DFT results

crystal, symmetry, case, functional, remark, volume [Å³ per atom], measured
Li6MgF8, Fm-3m, +2% biaxial strain in the (110) plane, PET-MAD-S 1.6 (machine-learned potential), -, 9.2, -
gray selenium (Se), -, -, PET-MAD-S 1.6+D3(BJ) (machine-learned potential), doubtful: it relaxed to a cell whose proportions differ from the given one's by over 8%, 27.6, volume 27.26 Å³/atom (diffraction)
NaCl-type strontium telluride, -, -, PBEsol, -, 36.2, -
TaSi5C6, P3m1, -, PBE, -, 11.2, -
MnAs (manganese arsenide), P63/mmc, relaxed from P63/mmc, PBEsol, -, 14.8, MnAs (Pnma): volume 16.73 Å³/atom (diffraction)
SnHfSr2O6, I4/m, -, PBEsol, -, 13.3, -
Ru3Mn, P4/mmm, -, PBE, doubtful, 13.1, -
pyrite-type CdS2, Pa-3, -, rSCAN, -, 21.3, -